Simulation summary

HSE06@PBE predicts that monoclinic zirconium(IV) oxide (P2$_1$/c) has a computed lowest direct bandgap of 5.686 eV. Measurements on it find a smallest direct gap of 5.3 eV (monoclinic, electron energy loss spectroscopy).
HSE06@PBE gives 4H-SiC (P63mc) a computed lowest direct bandgap of 4.448 eV. As measured, SiC (cubic, F-43m) has a smallest direct gap of 6.0 eV (300 K).